Computed values

orthorhombic Al2LiNaS4 in C2221; MACE-MPA-0 (machine-learned potential) (remark: without LO-TO splitting); highest-frequency Γ mode without LO–TO splitting 467 cm⁻¹
Zr3SiO8 in Amm2; PBE; D_calc 5.286 g/cm3; average nearest-neighbor distance ⟨dNN⟩ 1.921 Å; lattice constant a 3.692 Å; b 6.633 Å; cell parameter along the c axis 11.03 Å; mean bond length between the Si site and its 4 nearest neighbours 1.830 Å
monoclinic TiZrS2Se2 in Pm, (100) biaxial strain, ε = +2.4%; LDA; calculated bandgap energy 0.00 eV
Mg2GeSiN4 in Pc, +1.5% uniaxial strain along [100]; LDA; largest N–ligand distance in the first coordination shell 2.106 Å; average transverse strain -0.320 %
tetragonal Ni5PtFeMn in P4/mmm, (100) biaxial strain, ε = -0.5%; MACE-MPA-0 (machine-learned potential); atomic volume 11.9 A^3/atom
Fe7Co4Pd3 in P4/mmm; PBE; D(E) averaged from about 0.4 eV below to about 0.4 eV above EF 0.801 states/eV per atom; near-EF spin polarization -61.96 %; max. atomic spin moment ms 3.067 μB
tetragonal NiPtMn6N2 in P4/mmm, (001) biaxial strain, ε = -1.2%; LDA; atomic volume 9.6 A^3/atom
3C-SiC in F-43m, uniaxial [001] strain of +2.4%; RPBE (remark: without LO-TO splitting); highest-frequency Γ mode without LO–TO splitting 758 cm⁻¹ [experimental value: unstrained SiC (3C (zinc blende), F-43m): highest zone-centre phonon 797.5 cm⁻¹ (292 K, FTIR reflectance)]
PbGeAs2, free-standing 2D crystal, lattice parameters set to PbSiAs2 values; PBEsol; D(E) averaged from about 0.2 eV below to about 0.2 eV above EF 0.190 states/eV per atom
tetragonal VTa3O10 in P4mm; TPSS (remark: doubtful: it includes the strain energy of another functional's geometry); heat of formation -2.51 eV atom⁻¹
hexagonal SiSn in P63mc; PBEsol (remark: without LO-TO splitting); highest-frequency Γ mode without LO–TO splitting 343 cm⁻¹
tetragonal HgNa2O2 in I4/mmm, strained +1.2% in shear between [100] and [001]; PBE; calculated smallest direct gap 1.823 eV